Computed values

CdMg₂SeTe₂ [#21], lattice parameters set to CdMg₂STe₂ values
functional: SevenNet-l3i5 (machine-learned potential)
lowest optical phonon at the zone centre (negative if imaginary): 18.49 cm⁻¹

InTaO₄ [#65], +1% axial strain in the [100] direction
functional: DFT (PBEsol)
volume: 12 Å³/atom
lab value: unstrained InTaO4 (P2/c): volume = 11.98 Å³/atom (diffraction)

LiIn₂SbS₂ [#119], lattice parameters set to LiIn₂AsS₂ values
functional: HSE06 hybrid DFT
calculated smallest direct gap: 0.811 eV

CdZnSi2SbP3 [P1], at 4 GPa
functional: PBEsol+D3(BJ)
calculated band gap: 0.9 eV

alpha-WP₂
functional: r2SCAN meta-GGA
formation energy: -0.4 eV/atom

Rb₂MgICl₃ [#71]
functional: r2SCAN+D3(BJ)-ATM
remark: doubtful: the cell and its end members may not have kept one structure
energy of mixing from Rb2MgI4 and Rb2MgCl4 in the I4/mmm structure: 77.79 meV/atom

CsSiS3 [P-1], on the lattice of CsSiSe3
functional: HSE06 hybrid DFT
calculated smallest direct gap: 3.619 eV

Ba4Y3LuO10 [Cm], -3% biaxial strain in the (010) plane, other dimensions held
functional: DFT (PBEsol)
lowest optical phonon at the zone centre (negative if imaginary): 78.43 cm⁻¹
mean electronic relative permittivity: 4.165
long-wavelength refractive index (mean over directions): 2.041